[DFT-PBEsol] PtSeO4 in I-4, tetragonal (remark: doubtful): mean electronic relative permittivity = 7.213, long-wavelength refractive index (mean over directions) = 2.686
[PET-OMat-S (machine-learned potential)] TiCrSe2 in P-31m (remark: doubtful: it relaxed to a cell whose proportions differ from the given one's by over 8%): formation energy = -0.68 eV/atom
[TPSS] Zr3Zn in Pm-3n: formation energy = -0.12 eV/atom
[DFT-HSE06] Cu2Al2Te3S in C2, monoclinic: electron effective mass = 0.22 m_e
[DFT-PBEsol] VCrNi8 in P4/m, tetragonal (remark: without LO-TO splitting): highest zone-center phonon = 285 cm-1
[DFT-HSE06] Ga2SeTe2 in Imm2, orthorhombic, +1% biaxial strain in the (001) plane: calculated band gap = 1.90 eV [observed: unstrained Ga2SeTe2 (defect zincblende with ordered vacancy planes, F-43m): band gap = 1.22 eV (optical transmission and reflectance)]
[HISS] Sc4Ga5Si3 in Cm, monoclinic (remark: doubtful: the cell and its end members may not have kept one structure): energy of mixing from ScSi2 and ScGa2 in the Cmcm structure = 46.85 meV/atom
[optPBE-vdW] MgLaGa2 in P4/mmm: formation energy = -0.40 eV/atom
[DFT-r2SCAN] HfZrSi2O8 in I-4, tetragonal, -2.4% biaxial strain in the (001) plane: lowest optical phonon at the zone centre (negative if imaginary) = 173.6 cm⁻¹, mean lattice thermal conductivity at 300 K = 15.44 W/(m K), lattice thermal conductivity across the c axis at 300 K = 18.40 W/(m K), lattice thermal conductivity along the c axis at 300 K = 9.516 W/(m K), mean lattice thermal conductivity at 300 K with a single isotope of each element = 15.62 W/(m K)
[DFT-HSE06] FrKF2 in R-3m, -3.6% biaxial strain in the (0001) plane, other dimensions held: calculated band gap = 7.14 eV
[DFT-PBEsol] TiTa5C3 in R3, rhombohedral: bulk modulus = 249 GPa
[PET-OMAD-S (machine-learned potential)] Mo2TiC3 in I4/mmm, tetragonal: volume = 10.0 Å³/atom